Simulation summary

When the (10-1) surface of LiSr3Y3Sn5O18 [P21/m] is calculated with r²SCAN, the VBM depth below vacuum is 6.36 eV. When the (0001) K3BSe3 surface [P63/m] is calculated with r²SCAN, the VBM depth below vacuum is 4.51 eV. We ran r2SCAN+rVV10 on the (100) LaSbTe3 surface [Pnma] and found that its VBM depth below vacuum is 5.13 eV. We ran r2SCAN+U on the (001) inverse spinel nickel aluminum oxide surface [Imma] and found that its VBM depth below vacuum is 8.51 eV. We ran r2SCAN+rVV10 on a (0001)-oriented surface of antimony sulfide (Sb2S3) [R-3m] and found that its VBM depth below vacuum is 5.86 eV. We ran r2SCAN+U on the (11-20) SrMgMo3O8 surface [P63mc] and found that its VBM depth below vacuum is 5.20 eV. When the (11-20) surface of YBiZrO5 [R3m] is calculated with r2SCAN+rVV10, the VBM depth below vacuum is 5.28 eV. We ran r2SCAN+rVV10 on the (10-1) surface of Ba2Sr2AsPH2 [P21/m] and found that its VBM depth below vacuum is 2.94 eV. When the (010) Lu2SnS5 surface [Imm2] is calculated with r²SCAN, the VBM depth below vacuum is 6.86 eV. We ran r2SCAN+U on the (100) Ag4WO5 surface [I-4] and found that its VBM depth below vacuum is 5.10 eV. We ran r²SCAN on the (102) surface of BeAl2SiAs4 [I-42m] and found that its VBM depth below vacuum is 5.48 eV. When the (101) Li10Au3Zn4GaAl2As10 surface [C222] is calculated with r²SCAN, the VBM depth below vacuum is 4.16 eV. We ran r2SCAN+rVV10 on the (11-28) surface of Mg2TeSe [P63/mmc] and found that its VBM depth below vacuum is 4.87 eV. We ran r²SCAN on the (102) ordered In0.5Ga0.25Al0.25P surface [I-42m] and found that its VBM depth below vacuum is 5.62 eV. We ran r2SCAN+rVV10 on the (101) CdZrSnS4 surface [Imma] and found that its VBM depth below vacuum is 4.25 eV. When a (10-10)-oriented surface of tungsten(VI) oxide (WO3) [P6] is calculated with r2SCAN+U, the VBM depth below vacuum is 8.05 eV. When the (100) AgHgInS3 surface [C2221] is calculated with r2SCAN+rVV10, the VBM depth below vacuum is 5.84 eV. We ran r2SCAN+rVV10 on the (100) Li2PbSiTe4 surface [I-42m] and found that its VBM depth below vacuum is 5.57 eV. When the (10-11) PaNb3O6 surface [R-3] is calculated with r²SCAN, the VBM depth below vacuum is 2.79 eV. We ran r2SCAN+rVV10 on the (010) TeOBr2 surface [Imm2] and found that its VBM depth below vacuum is 6.90 eV. When a (100)-oriented surface of scandium niobate (ScNbO4) [I41md] is calculated with r²SCAN, the VBM depth below vacuum is 7.66 eV. We ran r²SCAN on the (11-20) CaScAsF2 surface [P63mc] and found that its VBM depth below vacuum is 4.11 eV. When a (10-1)-oriented surface of silver dicyanamide (AgC2N3) [P21/m] is calculated with r2SCAN+rVV10, the VBM depth below vacuum is 6.34 eV. When the (01-18) ordered Ba0.25Ca0.75Se surface [R-3m] is calculated with r2SCAN+rVV10, the VBM depth below vacuum is 4.76 eV. We ran r2SCAN+D4 on the (100) alpha-germanium monoselenide surface [Pnma] and found that its VBM depth below vacuum is 5.01 eV. Measurements on it find an ionisation energy of 5.12 eV (orthorhombic layered, (100) face, UPS). When the (001) TlBi2SbTe2I6 surface [C2] is calculated with r2SCAN+rVV10, the VBM depth below vacuum is 5.67 eV. We ran r²SCAN on the (110) Ca3Al2Si3O12 surface [Ia-3d] and found that its VBM depth below vacuum is 5.96 eV. We ran r2SCAN+rVV10 on the (10-1) K2MnV2O7 surface [C2/c] and found that its VBM depth below vacuum is 4.22 eV. We ran r²SCAN on a (011)-oriented surface of calcium indium sulfide (CaIn2S4) [Cccm] and found that its VBM depth below vacuum is 6.52 eV. When a (100)-oriented surface of calcium acetylide (CaC2) [Pa-3] is calculated with r²SCAN, the VBM depth below vacuum is 5.56 eV. We ran r²SCAN on the (001) V2SiO5 surface [P-1] and found that its VBM depth below vacuum is 4.84 eV. We ran r2SCAN+rVV10 on a (001)-oriented surface of zinc diarsenide (ZnAs2) [P41212] and found that its VBM depth below vacuum is 4.92 eV.